First-principles data

* LiSrAl3N4 [P-1, triclinic]: BEEF-vdW ΔE_f -1.15 eV atom⁻¹
* tetragonal Nb5Ge3: revPBE+D3 ΔE_f -0.59 eV atom⁻¹
* ordered In0.5Al0.5P [I-42d, tetragonal]: r²SCAN+rVV10 ΔE_f -0.54 eV atom⁻¹
* K3GdF6 [P2_1/c, monoclinic]: r2SCAN ΔE_f -3.53 eV atom⁻¹
* LiFePO4 [Pnma, orthorhombic]: r²SCAN0 ΔE_f -2.46 eV atom⁻¹; vs expt.: formation enthalpy -1616 kJ/mol, or -2.393 eV/atom (triphylite, 298 K)
* Mn2SiO4 [Pnma, orthorhombic]: BEEF-vdW ΔE_f -2.09 eV atom⁻¹; vs expt.: formation enthalpy -1730.5 kJ/mol (298 K)
* tetragonal PbTiO3: SCAN ΔE_f -2.53 eV atom⁻¹; vs expt.: formation enthalpy -1191 kJ/mol (single crystal, 298 K, Knudsen effusion mass spectrometry with DSC heat capacities)
* T′-Nd2CuO4 [I4/mmm]: MS2 ΔE_f -2.66 eV atom⁻¹
* L21 Ru2MnGa: MACE-MPA-0 (a learned potential that was trained on PBE), at its own relaxed structure and not DFT's ΔE_f -0.25 eV atom⁻¹
* BeTe [F-43m, cubic]: r2SCAN ΔE_f -0.47 eV atom⁻¹
* MgGa2S4 [C2/c, monoclinic]: HSE06+D3 ΔE_f -1.09 eV atom⁻¹
* L21 Co2FeSi: PBEsol ΔE_f -0.39 eV atom⁻¹; vs expt.: formation enthalpy -154 kJ/mol (powder, 298 K, high-temperature direct synthesis calorimetry)
* rhombohedral Ni3S2: PBE ΔE_f -0.37 eV atom⁻¹; vs expt.: formation enthalpy -216.3 kJ/mol (heazlewoodite, 298.15 K)
* K2Te [Fm-3m, cubic]: HSE06, corrected for spin-orbit coupling ΔE_f -1.14 eV atom⁻¹
* LiNb3O8 [P2_1/c, monoclinic]: B3LYP ΔE_f -2.91 eV atom⁻¹
* P2Se5 [P21/c]: BLYP (remark: it relaxed far from the starting structure) ΔE_f -0.04 eV atom⁻¹
* hexagonal MnPtGa: PET-OMATPES (a learned potential that was trained on r²SCAN), at its own relaxed structure and not DFT's ΔE_f -0.71 eV atom⁻¹
* MgZn2-type GdRu2: PBEsol ΔE_f -0.23 eV atom⁻¹; vs expt.: formation enthalpy -65.1 kJ/mol (powder, direct synthesis calorimetry)
* NiSO4·H2O [C2/c, monoclinic]: revTPSS ΔE_f -1.06 eV atom⁻¹
* HoIr2 [Fd-3m, cubic]: HSE06, corrected for spin-orbit coupling ΔE_f -0.91 eV atom⁻¹
* Heusler Rh2CuSn: rev-vdW-DF2 ΔE_f -0.33 eV atom⁻¹
* rocksalt HfC: r²SCAN+D3 ΔE_f -1.11 eV atom⁻¹; vs expt.: formation enthalpy -230.3 kJ/mol (B1, 298 K)
* rocksalt SrSe [Fm-3m, cubic]: BEEF-vdW ΔE_f -2.14 eV atom⁻¹; vs expt.: formation enthalpy -395.8 kJ/mol, or -2.051 eV/atom (single crystal, 298.15 K, re-evaluated from original calorimetric data, solution calorimetry)
* orthorhombic BaCO3 [Pnma, orthorhombic]: PBE ΔE_f -2.29 eV atom⁻¹; vs expt.: formation enthalpy -1219 kJ/mol, or -2.527 eV/atom (witherite, 298 K)